DFT results

formula & symmetry & functional & result & expt. \\
\hline
Cd$_3$PFI$_2$ & Pm, No. 6 & DFT (PBEsol) & ρ$_{calc}$ 4.801 g cm⁻³; mean nearest-neighbour (NN) spacing 2.505 angstrom; unit cell dimension a 6.682 angstrom; lattice constant b 4.254 angstrom; cell length c 7.945 angstrom; β (conventional cell) 101.0 degrees & - \\
CsPN$_2$ & Fd$\bar{3}$m, No. 227 & DFT (PBEsol) & ρ$_{calc}$ 5.816 g cm⁻³; mean nearest-neighbour (NN) spacing 2.021 angstrom; unit cell dimension a 7.596 angstrom; average nearest-neighbor distance at the 20-coordinate Cs site 3.205 angstrom & - \\
Ir$_2$Ti$_2$Ba & I4/mmm, No. 139 & DFT (PBEsol) & ρ$_{calc}$ 10.02 g cm⁻³; mean nearest-neighbour (NN) spacing 2.707 angstrom; unit cell dimension a 4.297 angstrom; cell length c 11.08 angstrom; average nearest-neighbor distance at the 16-coordinate Ba site 3.427 angstrom & - \\
RuPd & P-3m1 & DFT (r2SCAN) & ρ$_{calc}$ 12.11 g cm⁻³; mean nearest-neighbour (NN) spacing 2.638 angstrom; unit cell dimension a 2.734 angstrom; cell length c 8.790 angstrom; average nearest-neighbor distance at the 12-coordinate Pd site 2.755 angstrom & - \\
SnZn$_3$S$_4$ & I$\bar{4}$2m, No. 121 & hybrid DFT (HSE06) & ρ$_{calc}$ 4.010 g cm⁻³; mean nearest-neighbour (NN) spacing 2.416 angstrom; unit cell dimension a 5.734 angstrom; cell length c 11.16 angstrom; average nearest-neighbor distance at the 3-coordinate S site 2.378 angstrom & - \\
PdAg2I6 & P-31m, No. 162 & DFT (r2SCAN) & ρ$_{calc}$ 6.242 g cm⁻³; mean nearest-neighbour (NN) spacing 2.808 angstrom; unit cell dimension a 7.086 angstrom; cell length c 6.630 angstrom; average I-site bond length (first coordination sphere) 2.759 angstrom & - \\
E-phase NiTiSi & - & DFT (PBEsol) & ρ$_{calc}$ 5.822 g cm⁻³; mean nearest-neighbour (NN) spacing 2.375 angstrom; unit cell dimension a 6.093 angstrom; lattice constant b 3.626 angstrom; cell length c 6.953 angstrom; average nearest-neighbor distance at the 12-coordinate Ni site 2.608 angstrom & a = 6.139 Å (powder, Guinier X-ray diffraction, on the paper's own axes) \\
ZrN2O6F2 & P-3m1 & r2SCAN+D3(BJ) & ρ$_{calc}$ 3.236 g cm⁻³; mean nearest-neighbour (NN) spacing 1.409 angstrom; unit cell dimension a 5.089 angstrom; cell length c 5.793 angstrom; average nearest-neighbor distance at the 4-coordinate N site 1.356 angstrom & - \\
AlNiHf$_4$ & I422, No. 97 & DFT (r2SCAN) & ρ$_{calc}$ 11.72 g cm⁻³; mean nearest-neighbour (NN) spacing 2.725 angstrom; unit cell dimension a 6.718 angstrom; cell length c 5.020 angstrom; average nearest-neighbor distance at the 15-coordinate Hf site 3.192 angstrom & - \\
Hf4SnS6Se4 & P3m1 & r2SCAN+D3(BJ) & ρ$_{calc}$ 6.273 g cm⁻³; mean nearest-neighbour (NN) spacing 2.582 angstrom; unit cell dimension a 3.687 angstrom; cell length c 30.14 angstrom; average nearest-neighbor distance at the 6-coordinate Sn site 2.626 angstrom & - \\
Mo$_3$V$_2$Nb$_4$ & P$\bar{3}$m1, No. 164 & DFT (r2SCAN) & ρ$_{calc}$ 8.723 g cm⁻³; mean nearest-neighbour (NN) spacing 2.676 angstrom; unit cell dimension a 4.526 angstrom; cell length c 8.168 angstrom; average nearest-neighbor distance at the 8-coordinate V site 2.748 angstrom & - \\
V3Hg & Pm-3n & DFT (PBEsol) & ρ$_{calc}$ 10.12 g cm⁻³; mean nearest-neighbour (NN) spacing 2.511 angstrom; unit cell dimension a 4.877 angstrom; average nearest-neighbor distance at the 14-coordinate V site 2.834 angstrom & a = 4.94 Å (A15) \\